Computed values

We ran SOGGA on tetragonal CaSc$_2$Pt$_3$ intermetallic (space group #123) (remark: without LO-TO splitting) and found that its highest-frequency Γ mode without LO–TO splitting is 283 cm⁻¹. We ran HSE06 on rhombohedral scandium yttrium indium oxide Sc$_6$YInO$_{12}$ (space group #148) (remark: without LO-TO splitting) and found that its highest-frequency Γ mode without LO–TO splitting is 669 cm⁻¹. When trigonal yttrium scandium indium nitride Y$_3$Sc$_2$InN$_6$ (space group #156) is calculated with PET-OMat-S (machine-learned potential) (remark: without LO-TO splitting), the highest-frequency Γ mode without LO–TO splitting is 577 cm⁻¹. We ran r2SCAN on tetragonal tungsten tin phosphide W$_2$SnP (space group #99) (remark: without LO-TO splitting) and found that its highest-frequency Γ mode without LO–TO splitting is 335 cm⁻¹. We ran SevenNet-l3i5 (machine-learned potential) on tetragonal LaTiAu$_2$Zn intermetallic (space group #119) (remark: without LO-TO splitting) and found that its highest-frequency Γ mode without LO–TO splitting is 193 cm⁻¹. We ran PBEsol on MoWSi4 (space group Cmmm) (remark: without LO-TO splitting) and found that its highest-frequency Γ mode without LO–TO splitting is 442 cm⁻¹. We ran r2SCAN on rhombohedral sodium silver fluoride NaAgF$_6$ (space group #148) (+1% strain applied along the [1$\bar{1}$00] axis) (remark: without LO-TO splitting) and found that its highest-frequency Γ mode without LO–TO splitting is 636 cm⁻¹. When ZnBiP (space group I212121) is calculated with HSE06 (remark: without LO-TO splitting), the highest-frequency Γ mode without LO–TO splitting is 337 cm⁻¹. When trigonal Ba$_3$SeTe$_2$ (space group #164) is calculated with r2SCAN (remark: without LO-TO splitting), the highest-frequency Γ mode without LO–TO splitting is 138 cm⁻¹. When orthorhombic hafnium germanate (space group #65) (biaxially strained by +3% in the (001) plane) is calculated with MACE-MPA-0 (machine-learned potential) (remark: without LO-TO splitting), the highest-frequency Γ mode without LO–TO splitting is 712 cm⁻¹. We ran r2SCAN on Li2SiF6 (space group P-31m) (remark: without LO-TO splitting) and found that its highest-frequency Γ mode without LO–TO splitting is 704 cm⁻¹. We ran PBEsol on BeGaAlSe4 (space group I-4) (-0.8% biaxial strain in the (001) plane) (remark: without LO-TO splitting) and found that its highest-frequency Γ mode without LO–TO splitting is 492 cm⁻¹. When rhombohedral MgRh$_5$ intermetallic (space group #155) (ε$_{biax}$ = +2.4% in the (0001) plane, all other strains zero) is calculated with r2SCAN (remark: without LO-TO splitting), the highest-frequency Γ mode without LO–TO splitting is 310 cm⁻¹. We ran PBEsol on tetragonal Ga$_7$NP$_6$ (space group #119) (remark: without LO-TO splitting) and found that its highest-frequency Γ mode without LO–TO splitting is 453 cm⁻¹. When ZrNi6Al (space group P4/mmm) is calculated with PBEsol (remark: without LO-TO splitting), the highest-frequency Γ mode without LO–TO splitting is 337 cm⁻¹. We ran PBEsol on cubic niobium chromium carbide Nb$_3$CrC$_4$ (space group #221) (ε$_{biax}$ = +2% in the (001) plane, all other strains zero) (remark: without LO-TO splitting) and found that its highest-frequency Γ mode without LO–TO splitting is 624 cm⁻¹. We ran HSE06 on β-MoNi$_4$ (biaxially strained by +1.5% in the (001) plane) (remark: without LO-TO splitting) and found that its highest-frequency Γ mode without LO–TO splitting is 258 cm⁻¹. We ran PBEsol on BaZrAs2 (space group P63/mmc) (remark: without LO-TO splitting) and found that its highest-frequency Γ mode without LO–TO splitting is 224 cm⁻¹. When tetragonal magnesium oxide (space group #136) is calculated with BEEF-vdW (remark: without LO-TO splitting), the highest-frequency Γ mode without LO–TO splitting is 607 cm⁻¹. Measurements on MgO (rocksalt, Fm-3m) find a highest zone-centre phonon of 396 cm⁻¹ (single crystal, 300 K, infrared spectroscopic ellipsometry). We ran Stillinger-Weber (force field) on Cd3Zn2S4Te (space group R3m) (remark: without LO-TO splitting) and found that its highest-frequency Γ mode without LO–TO splitting is 442 cm⁻¹. When Mg4NiTl (space group I422) is calculated with r2SCAN (remark: without LO-TO splitting), the highest-frequency Γ mode without LO–TO splitting is 274 cm⁻¹. When monoclinic HfZrGe$_2$O$_8$ (space group #8) is calculated with HSE03 (remark: without LO-TO splitting), the highest-frequency Γ mode without LO–TO splitting is 803 cm⁻¹. We ran HISS on TlIrTe2 (space group P-3m1) (remark: without LO-TO splitting) and found that its highest-frequency Γ mode without LO–TO splitting is 193 cm⁻¹. We ran r2SCAN on monoclinic tin sesquioxide (space group #14) (biaxially strained by -1.5% in the (001) plane) (remark: without LO-TO splitting) and found that its highest-frequency Γ mode without LO–TO splitting is 656 cm⁻¹. We ran MACE-MPA-0 (machine-learned potential) on tetragonal PtCu$_2$Al intermetallic (space group #119) (in the unit cell of PtNi$_2$Al) (remark: without LO-TO splitting) and found that its highest-frequency Γ mode without LO–TO splitting is 301 cm⁻¹. When B2Cl3I3 (space group Pm) (at 1.5 GPa) is calculated with HSE06+D3 (remark: without LO-TO splitting), the highest-frequency Γ mode without LO–TO splitting is 943 cm⁻¹. When trigonal magnesium mercury zinc selenide MgHgZnSe$_3$ (space group #156) (ε$_{biax}$ = -3% in the (11$\bar{2}$0) plane, all other strains zero) is calculated with r2SCAN (remark: without LO-TO splitting), the highest-frequency Γ mode without LO–TO splitting is 319 cm⁻¹. We ran PBEsol on In3Al2P2As3 (space group R3m) (remark: without LO-TO splitting) and found that its highest-frequency Γ mode without LO–TO splitting is 426 cm⁻¹. When tetragonal tantalum nitride Ta$_4$N$_3$ (space group #139) is calculated with PBEsol (remark: without LO-TO splitting), the highest-frequency Γ mode without LO–TO splitting is 652 cm⁻¹. When cubic indium nitride (space group #216) (under 7.5 GPa pressure) is calculated with PET-OMat-S (machine-learned potential) (remark: without LO-TO splitting), the highest-frequency Γ mode without LO–TO splitting is 473 cm⁻¹. As measured, InN (F-43m) has a highest zone-centre phonon of 457 cm⁻¹ (film, Raman scattering). When cubic lead diselenide (space group #205) is calculated with PBEsol (remark: without LO-TO splitting), the highest-frequency Γ mode without LO–TO splitting is 265 cm⁻¹. When cubic HfAuCuIn intermetallic (space group #216) is calculated with PET-OMAD-S (machine-learned potential) (remark: without LO-TO splitting), the highest-frequency Γ mode without LO–TO splitting is 143 cm⁻¹.